Computed values

Q: What does an estimate of Ce³⁺'s light (PBEsol ΔSCF and a learned potential's force constants) give for γ-Ca2SiO4 (Pnma) (site: Ca2)?
A: The estimated ΔE_Stokes(Ce³⁺) is 0.31 eV and the est. emission FWHM per band (Ce³⁺ doublet, 300 K) is 236 meV.